Within HSE06 hybrid DFT, Rb2ScAgCl6 [Fm-3m] is found to have a theoretical band gap of 4.96 eV.

InGa3As2Bi2 [Amm2] was studied in HSE06 hybrid DFT, where its theoretical band gap equals 0.00 eV.

Within SOGGA11, NiAlP [F-43m] is found to have a volume of 14.3 Å³/atom.

LaZnSi [P-6m2] (biaxial ε_∥ = +2%, (0001) plane) was studied in PET-OMAD-S (machine-learned potential), where its energy relative to the unstrained cell equals 6.777 meV/atom and its mean in-plane stress, positive in tension equals 2.401 GPa.

Within HSE06 hybrid DFT, AgLiCdO2 [C2/m] is found to have a theoretical smallest direct gap of 1.132 eV.

Within r2SCAN+SOC, MgGaTlSe2Te2 [C2] (sheared by +3% between the [001] and [010] axes) is found to have an energy relative to the unstrained cell of 1.689 meV/atom and a shear stress of 0.583 GPa.

Within rSCAN, Rb2AuI [Fm-3m] is found to have a formation energy of -1.00 eV/atom.

Within r2SCAN meta-GGA, Ba2MgIn3 [Cm] (at 1 GPa) is found to have a density of states within about 0.2 eV of the Fermi level of 0.485 states/eV per atom.

Within WC, ordered Rb0.5Li0.5Br [Immm] is found to have a volume of 31.0 Å³/atom. In the lab, Rb0.5Li0.5Br (Cmcm) shows a volume of 31.56 Å³/atom (diffraction).

Within PBEsol+U, CdAg5 [F-43m] is found to have a volume of 18.3 Å³/atom.

Within rVV10, Zr2PbGeS6Se2 [Cm] is found to have a lowest optical phonon at the zone centre (negative if imaginary) of 25.79 cm⁻¹.

Within DFT (PBEsol), W2IrCo [I4/mmm] is found to have a bulk modulus of 334 GPa.

Within r2SCAN meta-GGA, Ti3RuAl2 [P4/mmm] is found to have a volume of 15.4 Å³/atom.

L10 AgPd (1/1 superlattice) was studied in DFT-LDA, where its density of states within about 0.4 eV of the Fermi level equals 0.654 states/eV per atom.

ZrCu5P [P4/mmm] was studied in r2SCAN meta-GGA, where its volume equals 14.3 Å³/atom.

ordered Mg0.5Zn0.5Cu [Fm-3m] was studied in DFT (PBEsol), where its bulk modulus equals 103 GPa.